First-principles data

PBEsol predicts that the cadmium tin selenide CdSn4Se5 [I4/m, No. 87] (+0.75% biaxial strain in the (001) plane) has a unit-cell parameter a of 9.365 angstrom, a lattice parameter c of 5.897 angstrom, a ρ of 6.308 g/cm3, an average nearest-neighbour interatomic distance of 2.889 angstrom, a shortest Sn–neighbor distance in the first coordination shell of 2.926 angstrom and a maximum distance from Sn to its first-shell neighbors of 3.114 angstrom.
r²SCAN predicts that the scandium aluminum nitride Sc6AlN7 [I4/mmm, No. 139] (at 3 GPa) has a unit-cell parameter a of 3.148 angstrom, a lattice parameter c of 30.91 angstrom, a ρ of 4.281 g/cm3, an average nearest-neighbour interatomic distance of 2.159 angstrom, a shortest Sc–neighbor distance in the first coordination shell of 2.092 angstrom and a maximum distance from Sc to its first-shell neighbors of 2.297 angstrom.
PBEsol predicts that the rubidium magnesium iridium chloride RbMgIrCl6 [P312, No. 149] has a unit-cell parameter a of 6.250 angstrom, a lattice parameter c of 7.376 angstrom, a ρ of 3.425 g/cm3 and an average nearest-neighbour interatomic distance of 2.459 angstrom.
r2SCAN+D3(BJ) gives C28H22O2S4 [P21/c, No. 14] (at 2 GPa) a unit-cell parameter a of 10.24 angstrom, a lattice parameter c of 20.16 angstrom, a ρ of 1.633 g/cm3, an average nearest-neighbour interatomic distance of 1.190 angstrom, a shortest H–neighbor distance in the first coordination shell of 1.077 angstrom and a maximum distance from H to its first-shell neighbors of 1.089 angstrom. Measurements on C28H22O2S4 (P21/c) find a = 10.771, b = 5.514, c = 20.877 Å (single crystal, 293 K, single-crystal X-ray diffraction, on the paper's own axes).
r²SCAN gives Co6CuAg [Pmm2] (at 10 GPa) a unit-cell parameter a of 4.059 angstrom, a cell length b of 5.076 angstrom, a lattice parameter c of 4.337 angstrom, a ρ of 9.754 g/cm3, an average nearest-neighbour interatomic distance of 2.424 angstrom and a shortest Co–neighbor distance in the first coordination shell of 2.369 angstrom.
PBEsol predicts that Ruddlesden-Popper Sr2TiO4 (+1.5% biaxial strain in the (001) plane) has a unit-cell parameter a of 3.934 angstrom, a lattice parameter c of 12.40 angstrom, a ρ of 4.968 g/cm3, an average nearest-neighbour interatomic distance of 2.104 angstrom, a shortest Ti–neighbor distance in the first coordination shell of 1.966 angstrom and a maximum distance from Ti to its first-shell neighbors of 1.967 angstrom. Experimentally, unstrained Sr2TiO4 (I4/mmm) has a density of 4.7 g/cm³. Experimentally, unstrained Sr2TiO4 (K2MgF4 type, I4/mmm) has a = 3.884, c = 12.6 Å.
PBEsol gives the Sc-Fe-Co-Al compound Sc2Fe2CoAl [C2/m, No. 12] (-2% biaxial strain in the (100) plane) a unit-cell parameter a of 8.638 angstrom, a cell length b of 4.819 angstrom, a lattice parameter c of 4.803 angstrom, a ρ of 5.734 g/cm3, an average nearest-neighbour interatomic distance of 2.534 angstrom and a shortest Co–neighbor distance in the first coordination shell of 2.402 angstrom.
r²SCAN predicts that the La-Ir-Ni-Pb compound La3IrNi2Pb3 [P-62m, No. 189] has a unit-cell parameter a of 7.617 angstrom, a lattice parameter c of 4.220 angstrom, a ρ of 10.55 g/cm3, an average nearest-neighbour interatomic distance of 2.951 angstrom, a shortest Ir–neighbor distance in the first coordination shell of 2.887 angstrom and a maximum distance from Ir to its first-shell neighbors of 3.114 angstrom.
r²SCAN predicts that Ga4In3P5As2 [R3m, No. 160] (+3% biaxial strain in the (0001) plane) has a unit-cell parameter a of 4.153 angstrom, a lattice parameter c of 68.50 angstrom, a ρ of 4.517 g/cm3, an average nearest-neighbour interatomic distance of 2.446 angstrom, a shortest P–neighbor distance in the first coordination shell of 2.357 angstrom and a maximum distance from P to its first-shell neighbors of 2.560 angstrom.
r²SCAN predicts that the titanium molybdenum nitride Ti2MoN3 [Immm, No. 71] (at 3 GPa) has a unit-cell parameter a of 2.971 angstrom, a cell length b of 4.249 angstrom, a lattice parameter c of 9.139 angstrom, a ρ of 6.728 g/cm3, an average nearest-neighbour interatomic distance of 2.096 angstrom and a shortest N–neighbor distance in the first coordination shell of 2.073 angstrom.
r²SCAN predicts that the Mn-Ga compound MnGa4 [Im-3m, No. 229] (remark: not the ground state) has a unit-cell parameter a of 5.547 angstrom, a ρ of 6.496 g/cm3, an average nearest-neighbour interatomic distance of 2.402 angstrom, a shortest Ga–neighbor distance in the first coordination shell of 2.402 angstrom and a maximum distance from Ga to its first-shell neighbors of 2.402 angstrom. Measurements on MnGa4 (Im-3m) find a = 5.596 Å (cubic PtHg4 type, 300 K, powder X-ray diffraction).
rev-vdW-DF2 predicts that HgTeSe2 [C2/m, No. 12] (remark: doubtful) has a unit-cell parameter a of 7.736 angstrom and an average nearest-neighbour interatomic distance of 2.650 angstrom.
r²SCAN predicts that the niobium vanadium silicide NbV2Si [Ama2, No. 40] (-0.5% biaxial strain in the (100) plane) has a unit-cell parameter a of 4.895 angstrom, a cell length b of 6.774 angstrom, a lattice parameter c of 6.761 angstrom, a ρ of 6.604 g/cm3, an average nearest-neighbour interatomic distance of 2.434 angstrom and a shortest V–neighbor distance in the first coordination shell of 2.317 angstrom.
r²SCAN predicts that the magnesium cadmium zinc telluride MgCd4Zn2Te7 [Imm2, No. 44] has a unit-cell parameter a of 4.523 angstrom, a cell length b of 4.527 angstrom, a lattice parameter c of 45.17 angstrom, a ρ of 5.378 g/cm3 and an average nearest-neighbour interatomic distance of 2.758 angstrom.
HSE06+D3 predicts that C4H10N4S2 [P-1, No. 2] (at 4 GPa) has a unit-cell parameter a of 5.452 angstrom, a cell length b of 6.861 angstrom, a lattice parameter c of 9.716 angstrom, a ρ of 1.772 g/cm3, an average nearest-neighbour interatomic distance of 1.134 angstrom and a S-site bond distance averaged over the first neighbor shell of 1.682 angstrom.
r²SCAN predicts that Mn5CoNi [R3m] has a unit-cell parameter a of 2.444 angstrom, a lattice parameter c of 42.05 angstrom, a ρ of 8.986 g/cm3, an average nearest-neighbour interatomic distance of 2.421 angstrom, a shortest Co–neighbor distance in the first coordination shell of 2.402 angstrom and a maximum distance from Co to its first-shell neighbors of 2.480 angstrom.
PBEsol predicts that the lanthanum chromium carbide LaCrC2 [Amm2, No. 38] (spins parallel) has a unit-cell parameter a of 4.087 angstrom, a cell length b of 4.646 angstrom, a lattice parameter c of 5.949 angstrom, a ρ of 6.319 g/cm3 and an average nearest-neighbour interatomic distance of 1.874 angstrom.
r²SCAN gives the Nb-Mo compound Nb3Mo13 [Amm2, No. 38] a unit-cell parameter a of 8.964 angstrom, a cell length b of 6.357 angstrom, a lattice parameter c of 9.000 angstrom, a ρ of 9.882 g/cm3, an average nearest-neighbour interatomic distance of 2.735 angstrom and a shortest Nb–neighbor distance in the first coordination shell of 2.747 angstrom.
r²SCAN predicts that ZrNbMo2Cr4C4 [I4mm, No. 107] has a unit-cell parameter a of 4.413 angstrom, a lattice parameter c of 14.18 angstrom, a ρ of 7.603 g/cm3, an average nearest-neighbour interatomic distance of 2.009 angstrom, a shortest Zr–neighbor distance in the first coordination shell of 2.207 angstrom and a maximum distance from Zr to its first-shell neighbors of 2.233 angstrom.
r²SCAN gives the copper zinc oxide Cu2ZnO4 [Fd-3m, No. 227] a unit-cell parameter a of 8.282 angstrom, a ρ of 5.997 g/cm3 and an average nearest-neighbour interatomic distance of 1.960 angstrom.
HSE06 gives perovskite ScVO3 a unit-cell parameter a of 5.431 angstrom, a cell length b of 7.443 angstrom, a lattice parameter c of 5.048 angstrom, a ρ of 4.683 g/cm3, an average nearest-neighbour interatomic distance of 1.982 angstrom and a shortest O–neighbor distance in the first coordination shell of 1.942 angstrom. Measurements on it find a = 5.401, b = 7.501, c = 5.071 Å (295 K, on the paper's own axes).
r²SCAN gives the Hf-Ta-Ru compound Hf2TaRu [P4/mmm, No. 123] a unit-cell parameter a of 3.220 angstrom, a lattice parameter c of 7.092 angstrom, a ρ of 14.43 g/cm3 and an average nearest-neighbour interatomic distance of 2.838 angstrom.
r2SCAN+rVV10 gives the ruthenium iodide RuI3 [R-3, No. 148] a unit-cell parameter a of 6.845 angstrom, a lattice parameter c of 18.87 angstrom, a ρ of 6.268 g/cm3 and an average nearest-neighbour interatomic distance of 2.667 angstrom. Measurements on it find a = 6.791, c = 19.026 Å (single crystal, 300 K, single-crystal X-ray diffraction). Measurements on RuI3 (hexagonal, P63/mcm) find a density of 6 g/cm³ (298 K).
r²SCAN predicts that Hg7S2Te5 [R3m, No. 160] (at 1 GPa) has a unit-cell parameter a of 4.494 angstrom, a lattice parameter c of 77.05 angstrom, a ρ of 7.786 g/cm3, an average nearest-neighbour interatomic distance of 2.708 angstrom, a shortest S–neighbor distance in the first coordination shell of 2.546 angstrom and a maximum distance from S to its first-shell neighbors of 2.676 angstrom.
r2SCAN+rVV10 predicts that Sn2ZnCdTe4 [P3m1] has a unit-cell parameter a of 4.331 angstrom, a lattice parameter c of 17.09 angstrom, a ρ of 5.537 g/cm3, an average nearest-neighbour interatomic distance of 2.771 angstrom, a shortest Te–neighbor distance in the first coordination shell of 2.605 angstrom and a maximum distance from Te to its first-shell neighbors of 2.943 angstrom.
r²SCAN gives the Nb-Mo-Cu-Al compound NbMoCu3Al3 [Pmm2, No. 25] (-1.2% uniaxial strain along [001]) a unit-cell parameter a of 3.817 angstrom, a cell length b of 3.919 angstrom, a lattice parameter c of 7.576 angstrom, a ρ of 6.747 g/cm3, an average nearest-neighbour interatomic distance of 2.622 angstrom and a shortest Al–neighbor distance in the first coordination shell of 2.562 angstrom.
r2SCAN+rVV10 gives SnClI [Pnma, No. 62] (-1% uniaxial strain along [010]) a unit-cell parameter a of 8.553 angstrom, a cell length b of 4.340 angstrom, a lattice parameter c of 10.21 angstrom, a ρ of 4.924 g/cm3, an average nearest-neighbour interatomic distance of 2.772 angstrom and a shortest Sn–neighbor distance in the first coordination shell of 2.622 angstrom. Experiment gives SnClI (Pnma) a = 8.42, b = 4.43, c = 10.04 Å (X-ray diffraction, on the paper's own axes).
r2SCAN+D3(BJ) gives Mo3Se4Te2 [P-6m2, No. 187] a unit-cell parameter a of 3.376 angstrom, a lattice parameter c of 20.69 angstrom, a ρ of 6.987 g/cm3 and an average nearest-neighbour interatomic distance of 2.593 angstrom.
r²SCAN gives In3NP2 [P3m1, No. 156] (+1.6% biaxial strain in the (0001) plane) a unit-cell parameter a of 4.028 angstrom, a lattice parameter c of 9.686 angstrom, a ρ of 5.129 g/cm3, an average nearest-neighbour interatomic distance of 2.376 angstrom, a shortest In–neighbor distance in the first coordination shell of 2.172 angstrom and a maximum distance from In to its first-shell neighbors of 2.550 angstrom.
HSE06+D3 gives CH5NO2 [Pc] (at 1 GPa) a unit-cell parameter a of 3.615 angstrom, a cell length b of 4.578 angstrom, a lattice parameter c of 8.903 angstrom, a ρ of 1.421 g/cm3, an average nearest-neighbour interatomic distance of 1.098 angstrom and a shortest C–neighbor distance in the first coordination shell of 1.103 angstrom. When CH5NO2 (Pc) is measured, a = 3.775, b = 4.674, c = 9.095 Å (single crystal, 200 K, single-crystal X-ray diffraction, on the paper's own axes).
r2SCAN+D3(BJ) gives the zirconium telluride Zr3Te2 [I4/mmm, No. 139] (+3% biaxial strain in the (001) plane) a unit-cell parameter a of 3.859 angstrom, a lattice parameter c of 17.71 angstrom, a ρ of 6.658 g/cm3, an average nearest-neighbour interatomic distance of 2.975 angstrom, a shortest Te–neighbor distance in the first coordination shell of 2.967 angstrom and a maximum distance from Te to its first-shell neighbors of 2.985 angstrom.
r²SCAN gives the scandium tin selenide Sc4SnSe3 [Cmmm, No. 65] (-0.75% biaxial strain in the (010) plane) a unit-cell parameter a of 7.865 angstrom, a cell length b of 11.20 angstrom, a lattice parameter c of 3.893 angstrom, a ρ of 5.186 g/cm3, an average nearest-neighbour interatomic distance of 2.756 angstrom and a shortest Sc–neighbor distance in the first coordination shell of 2.724 angstrom.